Simulation summary

Q: What does MACE-MPA-0 (machine-learned potential) give for the (110) surface of stishovite (SiO2) (P42/mnm) (9.0 Å film)?
A: The E_surf is 1.11 J m⁻².
Experiment gives SiO2 (phase not stated) a mean surface energy of 0.287 J/m².

Q: What does PBE+D3(BJ) give for an isolated sheet of CdHgPCl (R3m) (3 layers)?
A: The mean distance to the closest neighbouring atom is 2.549 Å, the out-of-plane distance between the outermost atoms is 17.86 Å and the average spacing between adjacent layers is 7.047 Å.

Task: estimate the HSE06@PBE result for the monoclinic zirconium(IV) oxide (010) surface (10.5 Å film).
Answer: ionization potential (IP) 4.83 eV

Task: estimate the DFT-PBEsol result for Si6Sn3Ge2C (P3).
Answer: B_0 80 GPa

Q: What does rev-vdW-DF2 give for an isolated sheet of 1T-hafnium(IV) selenide (1 layer)?
A: The E_vac − E_CBM is 5.16 eV.

Task: estimate the DFT (LDA) result for P substituting for B in AlB2-type TaB2 (P6/mmm) (under +0.75% of biaxial strain in the (0001) plane, 12.5% P).
Answer: DOS within ~0.4 eV of E_F 0.397 states/eV per atom

Task: estimate the DFT (LDA) result for As substituting for S (next to 3 Cd and 1 Hg) in CdHgS2 (R3m) (1 in 14) (remark: doubtful).
Answer: net spin magnetisation per cell 0.224 Bohr magnetons and largest local magnetic moment (spin contribution) 0.080 Bohr magnetons

Q: What does PBE+D3(BJ) give for substitutional Sb on the Te site in PtTe (R-3m) (25% Sb)?
A: The DOS within ~0.4 eV of E_F is 0.485 states/eV per atom.

Task: estimate the r2SCAN+rVV10 result for a sheet of B2O3 (R-3c) (4 layers).
Answer: electron effective mass m* 0.58 m_0

Q: What does DFT-PBEsol give for the rock-salt aluminium nitride (001) surface (22.2 Å film)?
A: The ionization potential (IP) is 4.73 eV.
Measurements on AlN (P63mc) find an ionisation energy of 9.5 eV (air-exposed epitaxial film, unchanged after sputter and anneal, synchrotron ARUPS).

Task: estimate the PBE+D3(BJ) result for substitutional S on the Br site (site 2 of 4) in ordered Hf0.5Zr0.5Br4 (P2) (1 in 32).
Answer: calculated largest gap near E_F 1.955 eV and calculated energy gap between occupied and unoccupied states 0.505 eV

Q: What does PBE+D4 give for an isolated sheet of ordered Al0.5Ga0.5Cl3 (C2) (1 layer)?
A: The energy of cleavage is 0.19 J m⁻².

Task: estimate the HSE06@PBE result for the ordered In0.5Ga0.5N (11-20) surface (P3m1) (10.0 Å film).
Answer: calculated band-gap energy 1.74 eV
As measured, In0.5Ga0.5N (alloy, wurtzite, P63mc) has a band gap of 1.75 eV (film, 295 K, optical absorption).

Task: estimate the DFT-PBE result for the dhcp aluminium (0001) surface (P6_3/mmc) (6.9 Å film).
Answer: vacuum work function 3.72 eV
In the lab, Al (fcc, Fm-3m) shows a work function of 4.08 eV.

Task: estimate the DFT-PBEsol result for MgZnNi4O8 (I-4).
Answer: calculated band-gap energy 0.00 eV

Q: What does r2SCAN+rVV10 give for a neutral Sn vacancy (site 1 of 2) in a sheet of Sn3PbO4 (32-atom cell, from the pure elements) (remark: doubtful: it includes the strain energy of another functional's geometry)?
A: The ΔE_f is 3.16 eV.

Q: What does DFT-r2SCAN give for substitutional Ga on the Pb site in nadorite (PbSbO2Cl) (1 in 6) (remark: doubtful)?
A: The calculated largest gap near E_F is 1.203 eV.

Q: What does DFT-PBE give for the ordered NiGe0.5Si0.5 (010) surface (Pmn2_1) (5.3 Å film)?
A: The E_surf is 1.57 J m⁻².

Q: What does PET-OMat-S (machine-learned potential) give for Ni2Cu3 (Immm)?
A: The B_0 is 167 GPa.

Task: estimate the PET-OMAD-S (machine-learned potential) result for the TiPtSi2 (010) surface (P2_1/m) (3.7 Å film).
Answer: E_surf 1.81 J m⁻²

Q: What does LAK give for the (110) surface of TaP (I41md) (8.3 Å film)?
A: The ionization potential (IP) is 3.99 eV.

Task: estimate the DFT-PBE result for the Pb6SSe5 (010) surface (C2/m) (19.7 Å film).
Answer: mean distance to the closest neighbouring atom 2.967 Å, slab thickness d between the centres of the outermost atoms 17.48 Å and minimum distance between any two atoms 2.801 Å

Q: What does DFT-PBE give for the (11-20) surface of wurtzite AlAs (P63mc) (12.0 Å film)?
A: The ionization potential (IP) is 5.38 eV.
Experimentally, AlAs (F-43m) has an ionisation energy of 6 eV.

Task: estimate the DFT-PBE result for the L12 TiPt3 (111) surface (Pm-3m) (6.8 Å film).
Answer: DOS within ~0.2 eV of E_F 0.658 states/eV per atom

Q: What does PBE+D3(BJ) give for substitutional Sb on the S site (site 3 of 5) in HfSn4S10 (P-3m1) (10% Sb)?
A: The unit-cell edge length a is 3.644 Å, the unit cell dimension c is 29.84 Å, the mean dopant-site bond length (CN = 3) is 3.054 Å and the relative change in volume per atom is 2.461 %.

Q: What does PET-OMat-S (machine-learned potential) give for substitutional Se on the S site in ordered PbS0.5Te0.5 (R-3m) (1 in 7)?
A: The substitutional energy is -0.07 eV.

Task: estimate the DFT-PBEsol result for neutral As on the Fe site in strontium iron arsenide (SrFe2As2) (I4/mmm) (25-atom cell).
Answer: mean outward displacement of first-shell atoms from the defect site 0.283 Å and maximum host-atom displacement Δr_max 0.285 Å

Task: estimate the DFT-PBEsol result for TaVNbWO8 (Imm2).
Answer: average distance from V to its 6 nearest neighbors 1.944 Å

Q: What does DFT-PBE give for Co3Ge2 (P-6m2) (remark: doubtful: it includes the strain energy of another functional's geometry)?
A: The formation enthalpy is -0.10 eV atom⁻¹.

Task: estimate the DFT-PBE result for the Fe3CoPtNi (010) surface (Amm2) (7.4 Å film).
Answer: mean distance to the closest neighbouring atom 2.492 Å, slab thickness d between the centres of the outermost atoms 5.639 Å and minimum distance between any two atoms 2.423 Å

Q: What does DFT-PBE give for an isolated sheet of tungsten(IV) sulfide (WS2)?
A: The vacuum work function is 5.56 eV.

Task: estimate the DFT-PBE result for the chi-WCo3 (0001) surface (4.1 Å film).
Answer: magnetization M 0.48 μB/atom